Compound; Space group; System; Theory; Remark; Result; expt.
SiGe; P3m1; +3% biaxial strain in the (0001) plane; r²SCAN; -; calculated lowest direct band-gap energy E_dir 0.385 eV; -
Rb₄CsCl₅; Immm; -; r²SCAN; -; ΔEf -2.23 eV atom⁻¹; -
Ca₆SSe₅; C2/m; -; WC; doubtful: it includes the strain energy of another functional's geometry; ΔEf -2.08 eV atom⁻¹; -
WTiSiGe; Pmm2; -; LDA; -; electronic DOS in a window of about ±0.2 eV centered on the Fermi energy 0.414 states/eV per atom; -
BaSrMg2; P4/mmm; -; AM05; -; "electronic DOS in a window of about ±0.4 eV centered on the Fermi energy 0.921 states/eV per atom; mixing enthalpy with respect to Pmma BaMg and Pmma SrMg 5.456 meV per atom"; -
In4N2PAs; I-4; +3% biaxial strain in the (001) plane; GGA-PBEsol; -; "ΔE vs. the undeformed cell 9.908 meV per atom; average in-plane stress (tensile positive) 2.510 GPa"; -
NbYO₄; P2/c; -; HSE06; -; lowest zone-center optical phonon frequency (negative if imaginary) 137.2 cm^-1; -
HgBaKAs; F4̄3m; -; PET-OMAD-S (machine-learned potential); -; "isotropic shear modulus μ (Hill approximation) 16.67 GPa; E_VRH 41.80 GPa; C11 47.52 GPa; C12 18.64 GPa; C44 18.35 GPa; Poisson's ratio from the Hill-averaged bulk and shear moduli 0.254"; -
ZnMg₄O₅; R3̄m; -; r²SCAN; -; me* 0.41 m₀; -
Y₂NBi; P4/nmm; -; PET-OMAD-S (machine-learned potential); without LO-TO splitting; highest-frequency Γ mode without LO–TO splitting 502 cm^-1; -
Hg4SSe3; P3m1; -; HSE06; -; calculated VBM–CBM gap 0.00 eV; -
tetragonal zircon BiVO4; I41/amd; +1.5% biaxial strain in the (001) plane; PET-OMAD-S (machine-learned potential); -; "ΔE vs. the undeformed cell 3.515 meV per atom; average in-plane stress (tensile positive) 2.528 GPa"; -
AuRhPt₂Ba₂B₄; C222; -; GGA-PBEsol; -; lowest zone-center optical phonon frequency (negative if imaginary) 50.74 cm^-1; -
TaRbN₂; R3̄m; -; r²SCAN; -; direction-averaged hole mass mh (harmonic mean) 0.357 m₀; -
TiClI₃; P6₃mc; at 3 GPa; HSE06+D3; -; "a 7.906 angstrom; lattice constant c 6.300 angstrom; calculated density 4.519 g cm⁻³; average nearest-neighbor distance 2.365 angstrom; d_min(Cl–first shell) 2.162 angstrom; d_max from Cl to its first coordination shell 2.162 angstrom"; -
ZnHg3SeTe3; R3m; -; GGA-PBEsol; -; "C44 12.60 GPa; Poisson's ratio from the Hill-averaged bulk and shear moduli 0.347; polycrystalline longitudinal elastic wave velocity vl 2.967 km s⁻¹; transverse acoustic velocity vT in polycrystalline form 1.435 km s⁻¹; elastic-constant Debye temperature TD 152.4 K"; -
PtIr2Cu3; P-6m2; +0.75% biaxial strain in the (0001) plane; r²SCAN; without LO-TO splitting; highest-frequency Γ mode without LO–TO splitting 237 cm^-1; -
Hg₂AgBS₄; I4̄; -; r²SCAN; -; "calculated density 6.454 g cm⁻³; average nearest-neighbor distance 2.175 angstrom; a 5.520 angstrom; lattice constant c 10.95 angstrom; mean first-shell distance ⟨R⟩ for the S site 1.940 angstrom"; -
Sn₃Ge₃C₂; R3m; -; PET-OMAD-S (machine-learned potential); -; lowest zone-center optical phonon frequency (negative if imaginary) -31.21 cm^-1; -
Li₃Cs₃P₂; R3̄m; -; SCAN+rVV10; -; me* 0.25 m₀; -
cubic NbBaO₃; -; -; BEEF-vdW; -; calculated VBM–CBM gap 0.00 eV; -
In₆ZrAl; P4/mmm; -; r²SCAN; -; "calculated density 7.323 g cm⁻³; average nearest-neighbor distance 3.144 angstrom; a 6.511 angstrom; lattice constant c 4.317 angstrom; average nearest-neighbor distance at the 12-coordinate Al site 3.173 angstrom"; -
Ba4Hf3SnO12; P4/mmm; -; HSE06; -; calculated lowest direct band-gap energy E_dir 4.632 eV; -
Pb₂Mn; I4/mcm; [110]–[001] shear strain: +1.5%; r²SCAN; -; magnetization M 0.00 μB per atom; -
NaMnCl3; R-3; +3% biaxial strain in the (11-20) plane, other dimensions held; GGA-PBEsol; -; magnetization M 1.00 μB per atom; -
CoNi7; Cmmm; -; r2SCAN+rVV10; -; calculated VBM–CBM gap 0.00 eV; -
Ag₃PS₄; Pmn2₁; -; r2SCAN+D3(BJ); -; calculated VBM–CBM gap 1.65 eV; optical gap = 2.43 eV (at room temperature, by diffuse reflectance)
Mg₃BN₃; P4/mmm; -; GGA-PBEsol; -; "isotropic shear modulus μ (Hill approximation) 51.74 GPa; E_VRH 135.8 GPa; C11 281.7 GPa; C12 23.37 GPa; C13 51.79 GPa"; -
LiO₈; Cm; [010]–[100] shear strain: +1.5%; r²SCAN; without LO-TO splitting; highest-frequency Γ mode without LO–TO splitting 1540 cm^-1; -
Li₃Fr₂I₅; C2/m; -; r2SCAN+D3(BJ)-ATM; -; volume per atom 39.5 Å3/atom; -
PbLaS2F; P4/nmm; -; GGA-PBEsol; -; ΔEf -1.80 eV atom⁻¹; -
Ga4PSb3; Cm; -; CHGNet 0.3.0 (machine-learned potential); -; lowest zone-center optical phonon frequency (negative if imaginary) 37.07 cm^-1; -